Calculated properties

Compound & Space group & System & Functional & Volume [Å3/atom] & experiment \\
\hline
NaScTe$_2$ & #140 & - & PET-OMat-S+D3(BJ) (machine-learned potential) & 29 & - \\
HINi & #194 & +0.75% uniaxial strain along [0001] & PET-OMAD-S (machine-learned potential) & 17 & - \\
4H-silicon carbide & - & - & GGA-PBE & 11 & SiC (R3m): volume = 10.36 Å³/atom (diffraction) \\
Si$_5$Sn & #156 & +2.4% biaxial strain in the (0001) plane & r²SCAN & 23 & - \\
CSiTi$_2$ & #59 & - & GGA-PBE & 13 & - \\
As$_2$B$_2$InP & #156 & - & MACE-MPA-0 (machine-learned potential) & 17 & - \\
Au$_4$CdV & #4 & - & GGA-PBE & 18 & - \\
LiNiO$_6$Sn$_2$ & #15 & - & PBE+U & 13 & - \\
Fe$_4$MnNi$_{11}$ & #8 & +2.4% biaxial strain in the (010) plane & MEAM (force field) & 12 & - \\
NbWCN & Pmma & -1.5% biaxial strain in the (001) plane & GGA-PBEsol & 10 & - \\
In5AlP6 & Immm & - & PET-OMat-S (machine-learned potential) & 21 & - \\
CrSe$_4$V & #74 & at 2 GPa & CHGNet 0.3.0 (machine-learned potential) & 20 & - \\
O$_3$PbRu & #221 & - & GGA-PBEsol & 12 & - \\
CsP$_2$Re$_2$ & #139 & - & r²SCAN & 23 & - \\
face-centered cubic metallic lithium & - & - & MACE-MPA-0 (machine-learned potential) & 20 & volume = 21.35 Å³/atom (diffraction) \\
Ge$_2$NiPt & #11 & - & PET-OMat-S (machine-learned potential) & 15 & - \\
PtCoGeSi & Pm & +1.5% biaxial strain in the (100) plane & PET-OMAD-S (machine-learned potential) & 14 & - \\
TiTa2NbN4 & R3m & - & r²SCAN & 10 & - \\
Ba$_2$NbO$_6$Zr & #123 & -2.4% biaxial strain in the (100) plane & GGA-PBEsol & 14 & - \\
CoCuTi$_2$ & #6 & - & PET-OMat-S (machine-learned potential) & 14 & - \\
CGe$_2$Si$_3$ & #156 & -3% biaxial strain in the (0001) plane & SevenNet-0 (machine-learned potential) & 17 & - \\
Cu$_4$Ni & #166 & +2.4% uniaxial strain along [0001] & GGA-PBEsol & 11 & - \\
CuGaSi & P4/nmm & -4.5% biaxial strain in the (001) plane & GGA-PBE & 16 & - \\
ordered Ba$_{1.5}$Sr$_{1.5}$MnN$_3$ & #174 & +4.5% biaxial strain in the (0001) plane & GGA-PBEsol & 22 & - \\
rock-salt mercuric sulfide & #225 & - & PET-OMat-S (machine-learned potential) & 22 & HgS (F-43m): volume = 25.05 Å³/atom (diffraction) \\
tantalum(V) oxide (Ta$_2$O$_5$) & #65 & -3% biaxial strain in the (001) plane & PET-OMAD-S (machine-learned potential) & 13 & unstrained Ta2O5 (Pmmm): volume = 12.73 Å³/atom (diffraction) \\
SiSn & P3m1 & - & GGA-PBEsol & 27 & - \\
AsGa$_3$P$_2$ & #115 & - & GFN1-xTB (tight binding) & 23 & - \\
beta-silicon nitride & - & - & GGA-PBE & 11 & volume = 10.42 Å³/atom (diffraction) \\
ordered WS$_{0.5}$Se$_{1.5}$ & #12 & +2% biaxial strain in the (100) plane & GFN1-xTB (tight binding) & 19 & - \\
MgCoSn2H6 & Amm2 & - & GGA-PBE & 12 & - \\
LaO$_6$SbSc$_2$ & #155 & - & GGA-PBEsol & 13 & - \\